Computed values

formula, symmetry, case, theory, result, measured
Sr2ZnNAs, P21/m, "(010) surface, 4.0 Å film", HSE06, mean nearest-neighbour (NN) spacing 2.134 Å; film thickness measured between the outermost atomic centers 1.960 Å; minimum interatomic distance 1.824 Å, -
W₆AgRh₁₇, C2, -, rev-vdW-DF2, DOS near EF (about ±0.4 eV) 0.710 states/eV per atom, -
Pt₈Ag, I4/mmm, "(100) slab, 5.0 Å film", PET-OMAD-S (machine-learned potential), surface energy 2.3 J/m^2, -
Zr₅Pb₃Te, P6₃/mcm, "neutral vacant zirconium site (Va(Zr)) (7-fold site), 36-atom cell", r2SCAN, mean radial displacement of the defect's first coordination shell (positive outward) -0.073 Å; max. displacement of host atoms 0.181 Å, -
Heusler MnPd₂In, -, "(110) slab, 4.5 Å film", PBEsol, electron spin polarization in an energy window around EF 9.07 %; maximum site-projected spin moment 4.095 μ_B, -
Hf2NbGa, P4/mmm, "(110) surface, 7.3 Å film", HISS, electron work function 4.5 eV, -
MoP2, Cmc21, "(100) surface, 7.8 Å film", HSE06, calculated band gap Eg 0.0 eV, "bulk MoP2 (orthorhombic Cmc21): band gap = 0 eV (metallic, no gap)"
CmAs, -, "(001) film, about 12 Å thick", r2SCAN, electron work function 3.8 eV, -